| compound | symmetry | case | experiment | method | volume [Å^3/atom] |
|---|---|---|---|---|---|
| RbKHgO2 | I4mm | +2.4% uniaxial strain along [001] | - | PBE | 24.5 |
| cubic MgAl2 | Fd-3m, No. 227 | - | - | PBE | 19.0 |
| trigonal InGa3TeSe3 | P3m1, No. 156 | - | - | MACE-MPA-0+D3(BJ) (machine-learned potential) | 27.0 |
| Y2ScGaN4 | R-3m | -4.5% uniaxial strain along [1-100] | - | r²SCAN | 12.4 |
| orthorhombic Ti2N2O | Cmc2_1, No. 36 | -3% biaxial strain in the (100) plane | - | PBEsol | 15.7 |
| rhombohedral ordered PbSe0.5Te0.5 | R-3m, No. 166 | - | - | PET-MAD-S 1.6 (machine-learned potential) | 32.4 |
| tetragonal TeCrO6 | P4cc, No. 103 | at 2.5 GPa | - | PET-OMat-S (machine-learned potential) | 12.4 |
| trigonal CaCdPd5Zn5 | P3m1, No. 156 | - | - | PBEsol | 17.0 |
| cubic ZrS2 | Fm-3m, No. 225 | - | - | PBE | 20.5 |
| monoclinic Pt4Pd | C2/m, No. 12 | -1% biaxial strain in the (001) plane | - | MACE-MPA-0 (machine-learned potential) | 15.5 |
| orthorhombic Al3Mo2 | Fmmm, No. 69 | - | - | TPSS | 15.7 |
| Pb2SnCd2S5 | R3m | - | - | PET-MAD-S 1.6 (machine-learned potential) | 23.6 |
| KNaZn2F6 | Fm-3m | +1.5% uniaxial strain along [001] | - | SevenNet-l3i5 (machine-learned potential) | 13.8 |
| FeNiBi2 | Cmmm | -2.4% uniaxial strain along [100] | - | PBEsol | 19.4 |
| Rh | - | - | volume 13.75 Å³/atom (diffraction) | r2SCAN+rVV10 | 13.7 |
| orthorhombic Al3PAs2 | Imm2, No. 44 | - | - | PBE | 22.7 |
| La3Ni5SiO14 | P3 | - | - | PBE+U | 12.5 |
| Ge2Si3 | Cm | -1% biaxial strain in the (010) plane | - | Tersoff (force field) | 20.7 |
| rhombohedral MgTi4O8 | R-3m, No. 166 | -0.8% biaxial strain in the (0001) plane | - | PBEsol | 11.0 |
| tetragonal BaCuNiP2 | I-4m2, No. 119 | - | - | PBEsol | 18.4 |
| cubic ReZn | Pm-3m, No. 221 | - | - | PBEsol | 13.6 |
| orthorhombic Ag2SiO3 | Cmcm, No. 63 | - | Ag2SiO3 (P212121): volume 13.35 Å³/atom (diffraction) | PBEsol | 14.2 |
| In2GaAlO6 | P-6m2 | -2.25% biaxial strain in the (0001) plane | - | PET-OMat-S (machine-learned potential) | 11.3 |
| orthorhombic TiNbMo2 | Imm2, No. 44 | -0.8% uniaxial strain along [100] | - | PET-OMat-S (machine-learned potential) | 16.4 |